* Ti2LaKO6 (#38), +1% biaxial strain in the (001) plane, other dimensions held: PET-OMAD-S (machine-learned potential) lowest Γ-point phonon frequency excluding acoustic modes (imaginary reported as negative) -101.7 1/cm
* NiPtCo (#44), +2% biaxial strain in the (001) plane: PBE net spin moment 0.99 μB/atom
* tetrabromogermane (#14), at 1 GPa: LDA effective mass of electrons 1.09 m₀
* LaPt5 (P6/mmm), -0.8% uniaxial strain along [1-100]: PBEsol atomic volume 18.2 A^3/atom; vs measured: unstrained LaPt5 (P6/mmm): volume = 18.42 Å³/atom (diffraction)
* YMg4Ca (#187), -0.8% biaxial strain in the (0001) plane: r²SCAN calculated VBM–CBM gap 0.00 eV
* GeSc2Se2Te2 (#166), at 4 GPa: PBE+D3(BJ) cell parameter a 3.652 Å, lattice parameter c 44.16 Å, calculated density 5.623 g/cm3, mean nearest-neighbour distance 2.646 Å, minimum first-shell coordination distance d_min of Te 2.760 Å, distance from tellurium to the furthest atom in its first coordination sphere 2.760 Å
* Ti2VHfO8 (#89): PBE largest local spin magnetic moment μ_spin 1.054 μ_B
* iron monoaluminide (#221), +1.2% biaxial strain in the (001) plane: PBE net spin moment 0.36 μB/atom
* NiMnBa2O6 (#123): r²SCAN net spin moment 0.48 μB/atom
* PdPtMn2 (#47), +1.2% uniaxial strain along [100]: PBE largest local spin magnetic moment μ_spin 3.781 μ_B; vs measured: unstrained PdPtMn2 (L1_0 (CuAu-I type), Pt/Pd disordered, P4/mmm): ordered moment = 4.093 μB (for Mn, 296 K, neutron powder diffraction)
* Mo3Nb (#65): PBEsol vt (polycrystal) 3.316 km/s, θD from elastic constants 440.0 K
* ordered Hf0.5Zr0.25Ti0.25O2 (#3), +1.6% uniaxial strain along [001]: PBEsol effective mass of electrons 0.85 m₀
* palladium diselenide (#205): HSEsol calculated VBM–CBM gap 0.00 eV; vs measured: PdSe2 (orthorhombic, Pbca): band gap = 0.4 eV (polycrystal, thermal gap, p-type)
* NbFe6Sn6 (P6/mmm): SevenNet-0 (machine-learned potential) (remark: without LO-TO splitting) highest phonon wavenumber at q = 0 (without LO–TO splitting) 263 1/cm
* ordered PbZr0.5Ti0.5O3 (#25), -0.8% biaxial strain in the (001) plane: WC (remark: doubtful) hole effective mass mh* harmonically averaged over directions 0.499 m₀
* ordered H2Mg0.5Cd0.5O2 (#12): r2SCAN+D3(BJ) formation energy -1.53 eV atom⁻¹
* Ti3AlC (Pm-3m): PBEsol lowest Γ-point phonon frequency excluding acoustic modes (imaginary reported as negative) 226.3 1/cm
* bct elemental tin (#139), +2.4% biaxial strain in the (110) plane: PET-OMat-S (machine-learned potential) atomic volume 27.9 A^3/atom; vs measured: unstrained Sn (I4/mmm): volume = 29.51 Å³/atom (diffraction)
* NaAuCl2 (P4/mmm): revPBE atomic volume 23.7 A^3/atom
* TiSi (Cmmm), +1% uniaxial strain along [001]: PBE mean density of states in a window of roughly ±0.2 eV centred on EF 0.562 states/eV per atom, mean carrier speed at the Fermi energy 4.687 10⁵ m/s
* BiNa3O4 (#121): PET-OMat-S (machine-learned potential) C44 24.93 GPa, isotropic Poisson ratio (VRH) 0.326, polycrystalline longitudinal sound velocity 3.930 km/s, vt (polycrystal) 1.996 km/s, θD from elastic constants 255.2 K
* GeSi3 (R3m), +1.5% biaxial strain in the (0001) plane, other dimensions held: r²SCAN calculated lowest direct band-gap energy E_dir 1.154 eV
* CuAlMo2Se8 (P2): PBE atomic volume 20.7 A^3/atom
* WCrN2 (#25), +1.5% shear strain between [010] and [001]: PET-OMAD-S (machine-learned potential) strain energy 1.027 meV/atom, τ 2.224 GPa
* ordered In0.5Al0.5N (#156), +1% biaxial strain in the (0001) plane, other dimensions held: RPBE+D3 hole effective mass mh* harmonically averaged over directions 0.428 m₀
* Ti2PbBaO6 (#123): PBEsol calculated density 7.209 g/cm3, mean nearest-neighbour distance 2.139 Å, cell parameter a 5.590 Å, lattice parameter c 3.953 Å, Ba-site bond length averaged over the 12 nearest neighbours 2.800 Å
* TiTaNi3Al3 (R3m): PET-OMat-S (machine-learned potential) (remark: without LO-TO splitting) highest phonon wavenumber at q = 0 (without LO–TO splitting) 326 1/cm
* CuBa2Se3 (#174), at 3 GPa: PBEsol (remark: doubtful: the average over energy may be far from the value at the Fermi level itself, and can even change the other way) mean density of states in a window of roughly ±0.2 eV centred on EF 0.929 states/eV per atom
* orthorhombic tridymite (silicon(IV) oxide) (#20), -1.2% uniaxial strain along [100]: MACE-MPA-0 (machine-learned potential) atomic volume 15.6 A^3/atom; vs measured: unstrained SiO2 (C2221): volume = 15.08 Å³/atom (diffraction)
* β-stannous selenide (#63), -1% biaxial strain in the (010) plane: LDA strain energy 1.981 meV/atom, average in-plane normal stress (+ tensile, − compressive) -1.318 GPa
* PbBi2Ca (#123): WC atomic volume 29.6 A^3/atom
* cristobalite-type BPO4 (I-4), +0.75% biaxial strain in the (001) plane: MACE-MPA-0+D3(BJ) (machine-learned potential) atomic volume 10.7 A^3/atom; vs measured: unstrained BPO4 (I-4): volume = 10.38 Å³/atom (diffraction)